[DFT (PBE)] HfZrTi₂O₈ [Pm], +1.5% shear deformation between [100] and [010] (remark: doubtful: the differences between the cells may be largely numerical noise or rounding): average electron effective mass = 1.69 mₑ
[rev-vdW-DF2] fluorite cadmium(II) fluoride: direction-averaged hole mass mh (harmonic mean) = 2.741 mₑ
[PET-OMat-S (machine-learned potential)] CaZn2Sb2 [P-3m1], at 4 GPa: V/N = 24 Å3/atom [observed: CaZn2Sb2 (P-3m1) at ambient pressure: volume 25.50 Å³/atom (diffraction)]
[r2SCAN meta-GGA] θ-CuGa₂, +1.5% (001) biaxial strain (remark: without LO-TO splitting): maximum zone-center phonon frequency (no LO-TO splitting) = 241 cm-1
[SevenNet-l3i5 (machine-learned potential)] matlockite (PbFCl) [P4/nmm] (remark: without LO-TO splitting): maximum zone-center phonon frequency (no LO-TO splitting) = 261 cm-1
[PET-OMAD-S (machine-learned potential)] GeSb₂SeTe₃, isolated sheet: lowest zone-center optical phonon frequency (negative if imaginary) = 38.89 cm-1
[MACE-MPA-0 (machine-learned potential)] Ge2ZrTiO6 [Pmm2] (remark: doubtful: it relaxed to a cell whose proportions differ from the given one's by over 8%): lowest zone-center optical phonon frequency (negative if imaginary) = -178.8 cm-1
[PET-MAD-S 1.6+D3(BJ) (machine-learned potential)] In₃SbS₂Se₄ [Cm]: V/N = 25 Å3/atom
[rev-vdW-DF2] MnAsTe₃ [C2/m]: ⟨d⟩ from the As site to its 4 NNs = 2.754 Å
[DFT (PBEsol)] Sn2ZrTiO6 [R3m]: ΔEf = -2.5 eV/atom
[DFT (PBE)] rock-salt carborundum [Fm3̄m], +3.6% strain along the [111] axis, no transverse cell relaxation: DOS within ~0.2 eV of EF = 0.166 states/eV per atom, mean Fermi velocity ⟨vF⟩ = 5.867 10⁵ m/s, uniaxial stress (+ tensile, − compressive) = 21.93 GPa
[DFT (PBEsol)] ScBiO₃ [Cc], -3.6% (100) biaxial strain: a-axis lattice constant = 10.01 Å, b lattice parameter = 5.575 Å, unit-cell edge length c = 9.661 Å, density = 7.789 g/cm^3, average nearest-neighbor distance ⟨dNN⟩ = 2.088 Å, shortest O–X distance (X in the first shell) = 2.050 Å
[DFT (PBE)] Ni [Fm-3m]: V/N = 11 Å3/atom [observed: volume 10.94 Å³/atom (293 K, diffraction)]
[PET-OMat-S (machine-learned potential)] Mn₆AlGe [P4/mmm] (remark: not the ground state; doubtful: it relaxed to a cell whose proportions differ from the given one's by over 8%): ΔEf = -0.1 eV/atom
[r2SCAN meta-GGA] TiCrN2 [P-3m1], +1% biaxial strain in the (0001) plane: DOS within ~0.4 eV of EF = 0.293 states/eV per atom, spin polarization near the Fermi level = 1.41 %, largest on-site spin moment = 2.827 Bohr magnetons
[PBE0] C (carbon) [Fd3̄m]: computed smallest direct gap = 7.743 eV [observed: smallest direct gap 7.5 eV (diamond, approximate)]
[MEAM (force field)] MnFeNi₂ [Pmmm]: V/N = 12 Å3/atom
[DFT (PBE)] Nb₂CN [R3̄m], uniaxial strain ε = +0.8% along [0001]: lowest zone-center optical phonon frequency (negative if imaginary) = 159.3 cm-1
[DFT (PBEsol)] RuCu [Pm-3m], at 12 GPa: DOS within ~0.2 eV of EF = 1.093 states/eV per atom, mean Fermi velocity ⟨vF⟩ = 4.177 10⁵ m/s
[PBE+D3(BJ)] In3GaSe4 [P3m1], -2.4% uniaxial strain along [1-100]: a-axis lattice constant = 3.898 Å, unit-cell edge length c = 16.67 Å, density = 5.440 g/cm^3, average nearest-neighbor distance ⟨dNN⟩ = 2.601 Å, shortest In–X distance (X in the first shell) = 2.625 Å, d_max from In to its first coordination shell = 2.787 Å
[DFT (PBE)] CdS (cadmium(II) sulfide) [R3m]: V/N = 26 Å3/atom [observed: CdS (F-43m): volume 24.81 Å³/atom (diffraction)]
[GFN1-xTB (tight binding)] AlB₅N₃P₃ [Cm], -0.8% (001) biaxial strain (remark: doubtful): average electron effective mass = 1.62 mₑ
[DFT (PBEsol)] GeO2 [P63/mmc]: average electron effective mass = 0.33 mₑ
[MACE-MPA-0 (machine-learned potential)] LaNdB4C4 [P4/m]: ΔEf = -0.5 eV/atom
[DFT (PBEsol)] K₂TaNbO₆ [P4/mmm], +1% (110) biaxial strain: (110) out-of-plane strain = -0.659 %
[LDA (VWN)] LaYGeI₂, isolated sheet: computed smallest direct gap = 0.459 eV
[PBEsol+D3(BJ)] layered alpha-lithium metaaluminate, uniaxial strain ε = +1% along [0001]: E_strain = 0.595 meV per atom, uniaxial stress (+ tensile, − compressive) = 2.667 GPa
[PBE+D3(BJ)] BiVS4 [P2/m]: density = 5.310 g/cm^3, average nearest-neighbor distance ⟨dNN⟩ = 2.422 Å, a-axis lattice constant = 5.260 Å, b lattice parameter = 3.512 Å, unit-cell edge length c = 6.582 Å, lattice angle β of the conventional cell = 93.45 deg
[PBE+D3(BJ)] HfTaSe₄ [C2/m]: ΔEf = -1.0 eV/atom
[SevenNet-l3i5 (machine-learned potential)] Ba₂InNbO₆ (barium indium niobate) [P4/mmm], +2% (001) biaxial strain (remark: without LO-TO splitting): maximum zone-center phonon frequency (no LO-TO splitting) = 740 cm-1
[PET-OMat-S (machine-learned potential)] CrZrN₂ [P4/mmm]: V/N = 11 Å3/atom
[DFT (PBE)] PtCuAl [P3m1]: DOS within ~0.2 eV of EF = 0.444 states/eV per atom, mean Fermi velocity ⟨vF⟩ = 6.919 10⁵ m/s, polarization-averaged intraband plasma energy = 6.808 eV, unscreened plasma energy in the basal plane = 6.463 eV, ωp ∥ c = 7.449 eV, direction-averaged resistivity scaling figure of merit (ρ0λ) = 8.473 10⁻¹⁶ Ω m²